Computed values

compound  space group  case  functional  remark  result  expt.
stannite-type CdCu2GeTe4  -  under an applied pressure of 4 GPa  PBEsol  -  average volume per atom 26.4 Å3/atom  -
As2BaCdO7  P-1  +1.5% equibiaxial strain in (001)  HSE06@PBE  -  calculated minimum direct band gap 4.399 eV  -
PbSe2Zn  R3m  in the PbCdSe2 lattice  LDA  -  directionally averaged hole effective mass (harmonic mean) 0.666 mₑ  -
ε-FeSi  P213  +2% biaxial strain in the (111) plane  PET-MAD-S 1.6 (machine-learned potential)  -  average volume per atom 11.0 Å3/atom  -
LaMnZn2  P4/mmm  ferromagnetically ordered  PW91  -  density of states N(E) averaged over approximately E_F ± 0.4 eV 0.777 states/eV per atom; spin polarisation in the vicinity of the Fermi level -15.00 %; maximum site-projected spin moment 3.347 μ_B  -
TaS2  -  sheet, +2% biaxial strain in its plane  LDA  -  density of states N(E) averaged over approximately E_F ± 0.2 eV 0.806 states/eV per atom  -
thortveitite-type Ge2In2O7  -  under an applied pressure of 6 GPa  PBEsol  -  calculated band gap 2.18 eV  Ge2In2O7 (C2/m) at ambient pressure: band gap 4.43 eV
3R-MoSSe  R3m  -  r2SCAN  -  calculated minimum direct band gap 1.773 eV  -
ScInN2  P-4m2  -  SCAN  -  calculated minimum direct band gap 2.220 eV  -
B2CoFe4P  I4/mcm  -  PBE  -  magnetic moment 0.83 μB per atom  B2CoFe4P (alloy, tetragonal Cr5B3 type, I4/mcm): saturation moment per atom 0.8387 μB (5 K, SQUID magnetometry)
SbNbO4  P21/c  -  SevenNet-0 (machine-learned potential)  -  average volume per atom 14.5 Å3/atom  SbNbO4 (Pna21): volume 13.47 Å³/atom (diffraction)
TiNi2Ag  Fm-3m  -  r2SCAN  -  density of states N(E) averaged over approximately E_F ± 0.2 eV 0.870 states/eV per atom; avg. Fermi velocity v_F 3.660 10⁵ m/s  -
Zr2MoN3  P-3m1  -1% biaxial strain in the (0001) plane  PBEsol  -  strain component in the direction normal to (0001) 1.189 %  -
FeO3V  R3c  -1.5% equibiaxial strain in (0001)  PBEsol  doubtful  magnetic moment 0.60 μB per atom  unstrained FeO3V (phase not stated): saturation moment per atom 0.03 μB (4.2 K, at 11 kG, weak net moment, vibrating coil magnetometer)
Nb2O5  Cmmm  -  PBE  -  calculated minimum direct band gap 2.031 eV  Nb2O5 (orthorhombic T-phase, Pbam): band gap 3.42 eV (powder, UV-vis spectroscopy)
ordered Cd0.625Zn0.375S0.125Se0.875  R3m  -  PBEsol  -  average volume per atom 25.6 Å3/atom  -
AsSbSr3  Pm-3m  under an applied pressure of 1.5 GPa  PBEsol  doubtful: the gap is so narrow that the bands may be inverted  directionally averaged hole effective mass (harmonic mean) 0.071 mₑ  -
Si4Ti2VZr  Pmmm  -  BLYP  -  density of states N(E) averaged over approximately E_F ± 0.2 eV 0.670 states/eV per atom  -
brookite O2Ti  Pbca  +3% axial strain in the [010] direction  PBE  -  maximum distance from O to its first-shell neighbors 2.107 angstrom; average transverse strain -1.063 %  -
HfIn2MgO6  P-3m1  -  PET-MAD-S 1.6 (machine-learned potential)  -  average volume per atom 12.7 Å3/atom  -
W2Ta3  Fmmm  -1% uniaxial strain along [100]  PET-OMAD-S (machine-learned potential)  -  elastic strain energy 0.905 meV per atom; uniaxial stress σ (positive in tension) -1.755 GPa  -
Pd  Fm-3m  -  PBE  -  average volume per atom 15.5 Å3/atom  volume 14.71 Å³/atom (diffraction)
Fe3GaO6  R3  +0.5% equibiaxial strain in (0001)  PBE  -  average volume per atom 10.2 Å3/atom  -
Au6CdSe6Zr  R3  -  HSEsol  -  calculated minimum direct band gap 1.310 eV  -